First-principles data

## Ba3ZrSn2O9 [Cmmm]
PBE0@PBE results
computed E_gap: 4.2 eV

## GeSi9 [I-4, #82], -2.4% biaxial strain in the (001) plane
GW (G₀W₀@PBE) results
computed E_gap: 0.8 eV

## GeSiN2O [P21, #4], -0.75% biaxial strain in the (010) plane
HSE06@PBE results
computed E_gap: 5.4 eV

## Mg2CdCo3O6 [R3]
PBE results
remark: not the ground state
computed E_gap: 0.0 eV

## NaSbTe2 [R-3m, #166], +1.2% uniaxial strain along [0001]
HSE06@PBE results
computed E_gap: 1.2 eV
measured: unstrained NaSbTe2 (alloy, Fm-3m): band gap = 0.47 eV

## Cu2InGaO4 [P-3m1]
GW (G₀W₀@PBE) results
computed E_gap: 1.6 eV

## MnNi2Sb [P42/mmc, #131]
PBE+D2 results
remark: not the ground state
computed E_gap: 0.0 eV

## BaSn3O4, 2D slab
HSE06@PBE results
computed E_gap: 2.6 eV

## SnBi2Te4, 2D slab
rev-vdW-DF2 results
computed E_gap: 0.7 eV

## Al3GaN4 [Pm-3m, #221], at 8 GPa
HSE06@PBE results
computed E_gap: 3.4 eV
measured: Al0.75Ga0.25N (alloy, wurtzite, P63mc): band gap = 5.25 eV (film, 300 K, deep-UV photoluminescence)

## W4SeS7 [Cm, #8], -3.6% biaxial strain in the (100) plane
PBE0@PBE results
computed E_gap: 2.1 eV

## Ta3Al5 [Pmmm, #47], +1.2% biaxial strain in the (010) plane
PBE results
computed E_gap: 0.0 eV

## GeSi2N4 [Pm]
optB88-vdW results
computed E_gap: 3.9 eV

## Co2Pt3Ni [C2/m], -1% biaxial strain in the (001) plane
PBEsol results
computed E_gap: 0.0 eV

## Al4SeS3 [P3m1]
HSE06@PBE results
computed E_gap: 2.0 eV

## K2Ge2PSb [P3m1, #156]
r2SCAN results
remark: doubtful: so small a gap may close between the k-points
computed E_gap: 0.1 eV

## Co3Pd [P-6m2, #187]
PW91 results
computed E_gap: 0.0 eV

## SnC2Si9 [P3, #143], -2% biaxial strain in the (0001) plane
PBE results
computed E_gap: 0.6 eV

## zinc-blende ZnS, +0.5% uniaxial strain along [110]
PBE+D3(BJ) results
computed E_gap: 2.1 eV
measured: unstrained ZnS (sphalerite, F-43m): band gap = 3.6 eV (at Γ)

## HZO (HfZrO4) [P4/nbm, #125]
HSE06@PBE results
computed E_gap: 5.7 eV

## SnGeSi2O8 [P1, #1], -1.5% biaxial strain in the (001) plane
GLLB-SC results
computed E_gap: 6.2 eV

## Ca3SbPO8 [R3m, #160]
HSE06@PBE results
computed E_gap: 4.9 eV

## WSeTe [P63mc, #186]
r²SCAN+D3(BJ)-ATM results
computed E_gap: 1.0 eV

## Sr2AlTaO6 [P4/mmm], +3.6% shear strain between [001] and [100]
revPBE results
computed E_gap: 1.1 eV

## TiTaW2N4 [P3m1, #156], at 4.5 GPa
r2SCAN results
computed E_gap: 0.0 eV

## CsBaI3 [Pm-3m, #221]
GW (G₀W₀@LDA) results
computed E_gap: 5.3 eV

## In3GaSe4 [P3m1], +1% biaxial strain in the (10-10) plane
HSE06@PBE results
computed E_gap: 0.9 eV

## Al2AsSb [P-4m2], -1% biaxial strain in the (001) plane
r2SCAN results
computed E_gap: 1.1 eV

## Tl2SnPbI6 [P4/m, #83]
GW (G₀W₀@PBE) results
computed E_gap: 1.6 eV

## cubic perovskite FeBiO3
PBE results
computed E_gap: 0.0 eV

## CaF2-type nickel disilicide, +1.2% uniaxial strain along [001]
r2SCAN results
computed E_gap: 0.0 eV

## zinc silicon nitride (ZnSiN2) [P-6m2, #187], on the lattice of ZnGeN2
LAK results
computed E_gap: 0.0 eV